DFT results

C4H5NO4Se [No. 2], +2.4% uniaxial strain parallel to [010] by MACE-MPA-0+D3(BJ) (machine-learned potential) → volume 11.4 Å³/atom
Hf2C3 [No. 63], keeping the Hf2B3 lattice by MS-PBEl → density of states within about 0.2 eV of the Fermi level 0.251 states/eV per atom
Ta2W3Mo2 [R-3m], +1% biaxial strain in the (0001) plane by HSE12s → calculated band gap 0.00 eV
Ru4Ni [No. 71] by PET-OMat-S (machine-learned potential) (remark: without LO-TO splitting) → top optical phonon 245 cm-1
La4NiO8 [Cmmm] by DFT-r2SCAN → mean electron mass 2.21 m_e
Ba4Zn3Al [Pmm2], +1.5% shear strain between [100] and [001] by PET-OMAD-S (machine-learned potential) → energy relative to the unstrained cell 0.087 meV/atom, shear stress 0.084 GPa
Zn2BiI [P4/mmm] by DFT-HSE06 (remark: doubtful: it includes the strain energy of another functional's geometry) → energy of formation -0.01 eV/atom
BaNiTe2O8 [No. 148] by DFT-r2SCAN → volume 14.6 Å³/atom
Si2C3 [No. 12], -1% uniaxial strain parallel to [100] by PBEsol+D3(BJ) → calculated band gap 0.65 eV
PdPt4Ni3 [No. 139], under biaxial strain of +1% in the (110) plane by DFT-PBEsol → strain normal to the (110) plane -0.841 %
TiHfTaSe6 [No. 156] by DFT-HSE06 → density of states within about 0.2 eV of the Fermi level 0.276 states/eV per atom
Mo2Co [I4/mcm], -0.75% uniaxial strain along [110] by DFT-HSE06 → density of states within about 0.2 eV of the Fermi level 0.749 states/eV per atom
Ca4Cu8PbGeAs6 [I-42m] by DFT-r2SCAN → volume 18.1 Å³/atom
In4Sn4Bi3Sb [No. 215], 2 GPa by PET-OMat-S (machine-learned potential) → volume 33.0 Å³/atom
cubic perovskite BaNbO3 [Pm-3m], at 2 GPa by DFT-PBEsol → volume 13.4 Å³/atom; vs measured: BaNbO3 (Pm-3m) at ambient pressure: volume = 13.18 Å³/atom (diffraction)
RbNaRuF6 [No. 149] by DFT (LDA) → largest spin moment on one atom 1.438 μB
ZrPtSi3 [No. 10] by DFT-HSE06 → density of states within about 0.2 eV of the Fermi level 0.204 states/eV per atom
PbSb2O6 [No. 162], +1.5% uniaxial strain parallel to [1-100] by DFT-PBEsol (remark: without LO-TO splitting) → top optical phonon 635 cm-1
MgHg3Se2Te2 [No. 35] by DFT-r2SCAN → lattice constant a 8.974 Å, lattice constant b 8.983 Å, lattice constant c 6.309 Å, density 6.786 g/cm³, mean distance to the nearest neighbour 2.685 Å
Sn2Ge5Se7 [No. 166] by DFT-PBEsol → energy of formation -0.29 eV/atom
NiTiO3 [R32], R32 order with 88% unlike pairs by DFT-r2SCAN (remark: not the ground state) → volume 10.0 Å³/atom; vs measured: NiTiO3 (R-3): volume = 10.08 Å³/atom (diffraction)
In2BAl2P5 [No. 119] by DFT-r2SCAN → hole mass (harmonic mean over directions) 0.281 m_e
Mn2W5 [C2/m] by DFT-r2SCAN → density 16.24 g/cm³, mean distance to the nearest neighbour 2.670 Å, lattice constant a 9.705 Å, lattice constant b 3.146 Å, lattice constant c 6.962 Å, β of the conventional cell 98.17 °
ordered TiSe1.5Te0.5 [No. 160] by r2SCAN+rVV10 → bulk modulus 36 GPa
Cu2AlGaO4 [No. 166] by r2SCAN+D3(BJ)-ATM → volume 10.3 Å³/atom
Mo3Pd2 [No. 139] by DFT-PBEsol → density of states within about 0.2 eV of the Fermi level 0.918 states/eV per atom
Pb2BiI [No. 166] by DFT-r2SCAN → elastic constant C44 21.51 GPa, Poisson's ratio (Hill average) 0.280, longitudinal speed of sound in a polycrystal 2.525 km/s, transverse speed of sound in a polycrystal 1.396 km/s, elastic Debye temperature 138.1 K
CoGa2S4 [P-3m1] by rVV10 → energy of formation -0.67 eV/atom
Ru2NiAl [P4/mmm] by DFT-r2SCAN → density of states within about 0.2 eV of the Fermi level 0.786 states/eV per atom, mean Fermi velocity 3.931 10⁵ m/s, shear modulus (Hill average) 127.0 GPa, Young's modulus (Hill average) 325.4 GPa, elastic constant C11 459.9 GPa, elastic constant C12 85.11 GPa
Hf5FeZn4 [No. 123] by DFT (LDA) → elastic constant C13 125.5 GPa, elastic constant C33 172.2 GPa, elastic constant C44 57.64 GPa, largest spin moment on one atom 0.642 μB, magnetocrystalline anisotropy (positive for an easy axis) 0.010 meV/atom, magnetocrystalline anisotropy per volume (positive for an easy axis) 0.096 MJ/m³
ordered Mg0.25Zn0.75O [No. 6], -0.75% uniaxial strain parallel to [001] by DFT-PBEsol → lowest optical phonon at the zone centre (negative if imaginary) 92.55 cm⁻¹
Zn9Ni2Au [No. 123] by DFT-PBEsol → density 9.466 g/cm³, mean distance to the nearest neighbour 2.588 Å, lattice constant a 3.787 Å, lattice constant c 11.04 Å, mean distance from the Zn site to its 12 nearest neighbours 2.654 Å